Calculated properties

compound	symmetry	system	theory	V/N [Å^3/atom]	experiment
CaC2-III	C2/m	-	HSE	16.3	CaC2 (P-1): volume 16.32 Å³/atom (diffraction)
CoNi3Cu4	Cmm2	-	MACE-MPA-0 (machine-learned potential)	11.4	-
Ba1 Ca1 Se1 Te1	P2/m	Pm ordering, 67% unlike pairs	HSE	34.6	-
Ba6 S1 Se3 Te2	C2/m	biaxial ε∥ = -2.4%, (100) plane	GGA-PBEsol	35.4	-
C7H8N4S	P21	at 2 GPa	SevenNet-0+D3(BJ) (machine-learned potential)	8.5	C7H8N4S (P21) at ambient pressure: volume 10.49 Å³/atom (296 K, diffraction)
TaMnRh6	P4/mmm	-	r²SCAN	14.2	-
B1 Pt6 Ti2	Fm3̄m	-	r²SCAN	14.7	-
Au1 Cu3	P4/nmm	-	r²SCAN	13.0	Au1 Cu3 (Pm-3m): volume 13.08 Å³/atom (diffraction)